Calculated properties

KAgCdS2 in P2/c
functional: r²SCAN
lattice parameter a: 7.142 Å
length of lattice vector b: 5.518 Å
lattice parameter c: 6.937 Å
ρ_calc: 4.056 g/cm^3
average nearest-neighbor distance: 2.575 Å
angle β between the conventional lattice vectors a and c: 104.4 degrees

InAl2NP2 in I-4m2, -3% uniaxial strain parallel to [001]
functional: r²SCAN
lattice parameter a: 3.766 Å
lattice parameter c: 14.86 Å
ρ_calc: 3.856 g/cm^3
average nearest-neighbor distance: 2.200 Å
minimum first-shell coordination distance d_min of P: 2.318 Å
longest P–X distance (X = first-shell neighbor): 2.472 Å

Na2CuAs in Cmcm, +1% uniaxial strain along [001]
functional: HSE06
lattice parameter a: 8.830 Å
length of lattice vector b: 7.154 Å
lattice parameter c: 5.392 Å
ρ_calc: 3.597 g/cm^3
average nearest-neighbor distance: 2.674 Å
minimum first-shell coordination distance d_min of As: 2.338 Å

Ba2Ca2Au4As3P in Cm
functional: r²SCAN
lattice parameter a: 18.67 Å
length of lattice vector b: 4.456 Å
lattice parameter c: 7.722 Å
ρ_calc: 7.936 g/cm^3
average nearest-neighbor distance: 2.795 Å
angle β between the conventional lattice vectors a and c: 114.4 degrees

GeSi2 in I4_1/amd
functional: r²SCAN
lattice parameter a: 3.895 Å
lattice parameter c: 16.52 Å
ρ_calc: 3.415 g/cm^3
average nearest-neighbor distance: 2.373 Å

1T-PtS2
functional: HSE06+D3
lattice parameter a: 3.533 Å
lattice parameter c: 5.133 Å
ρ_calc: 7.755 g/cm^3
average nearest-neighbor distance: 2.371 Å
minimum first-shell coordination distance d_min of S: 2.371 Å
longest S–X distance (X = first-shell neighbor): 2.371 Å
experimental value: a = 3.543, c = 5.039 Å (Cd(OH)2 type, 293 K, X-ray powder diffraction), density = 7.66 g/cm³ (298 K)

wurtzite CdSe in P6_3mc
functional: r²SCAN
lattice parameter a: 4.347 Å
lattice parameter c: 7.090 Å
ρ_calc: 5.479 g/cm^3
average nearest-neighbor distance: 2.659 Å
mean nearest-neighbour (NN) distance of selenium for a coordination number of 4: 2.661 Å
experimental value: a = 4.298, c = 7.016 Å (wurtzite), density = 5.66 g/cm³ (cadmoselite, wurtzite type, X-ray density)

Fr2Tl2I3Br in Pm, -1% uniaxial strain along [001]
functional: HSE06
lattice parameter a: 9.123 Å
length of lattice vector b: 5.252 Å
lattice parameter c: 9.047 Å
ρ_calc: 5.340 g/cm^3
average nearest-neighbor distance: 3.585 Å
minimum first-shell coordination distance d_min of Tl: 3.491 Å

Ba2Ag2CoO2Se2 in I4/mmm
functional: GGA-PBEsol
lattice parameter a: 4.029 Å
lattice parameter c: 21.06 Å
ρ_calc: 7.181 g/cm^3
average nearest-neighbor distance: 2.490 Å
experimental value: a = 4.215 Å (298 K, time-of-flight powder neutron diffraction)

LaAuS2 in C2/m
functional: r²SCAN
lattice parameter a: 7.546 Å
length of lattice vector b: 4.602 Å
lattice parameter c: 7.145 Å
ρ_calc: 5.821 g/cm^3
average nearest-neighbor distance: 2.444 Å
angle β between the conventional lattice vectors a and c: 113.1 degrees

Ag2SnGeBr6 in R3, -1.5% uniaxial strain parallel to [0001]
functional: HSE06
lattice parameter a: 7.513 Å
lattice parameter c: 20.50 Å
ρ_calc: 4.407 g/cm^3
average nearest-neighbor distance: 2.672 Å
minimum first-shell coordination distance d_min of Br: 2.549 Å
longest Br–X distance (X = first-shell neighbor): 3.461 Å

Sr2ZrTiO6 in C2/m, under biaxial strain of +0.8% in the (001) plane
functional: r²SCAN
lattice parameter a: 9.880 Å
length of lattice vector b: 5.716 Å
lattice parameter c: 5.693 Å
ρ_calc: 5.224 g/cm^3
average nearest-neighbor distance: 2.097 Å
minimum first-shell coordination distance d_min of Sr: 2.542 Å

CeCuOTe in P4/nmm
functional: GGA-PBEsol
lattice parameter a: 4.033 Å
lattice parameter c: 9.213 Å
ρ_calc: 7.697 g/cm^3
average nearest-neighbor distance: 2.479 Å
experimental value: a = 4.15 Å (single crystal, 153 K, single-crystal X-ray diffraction)

Ir3WO8 in Immm
functional: r²SCAN
lattice parameter a: 6.296 Å
lattice parameter c: 6.474 Å
ρ_calc: 11.32 g/cm^3
average nearest-neighbor distance: 1.961 Å

AlN, -1% uniaxial strain parallel to [0001]
functional: r²SCAN
lattice parameter a: 3.113 Å
lattice parameter c: 4.929 Å
ρ_calc: 3.291 g/cm^3
average nearest-neighbor distance: 1.886 Å
minimum first-shell coordination distance d_min of N: 1.886 Å
longest N–X distance (X = first-shell neighbor): 1.892 Å
experimental value: unstrained AlN (2H, P63mc): a = 3.11, c = 4.98 Å; unstrained AlN (wurtzite, P63mc): density = 3.26 g/cm³ (300 K)

MgZn2S3 in P3m1, under biaxial strain of -0.5% in the (0001) plane
functional: r²SCAN
lattice parameter a: 3.848 Å
lattice parameter c: 9.536 Å
ρ_calc: 3.411 g/cm^3
average nearest-neighbor distance: 2.345 Å
minimum first-shell coordination distance d_min of Mg: 2.394 Å
longest Mg–X distance (X = first-shell neighbor): 2.448 Å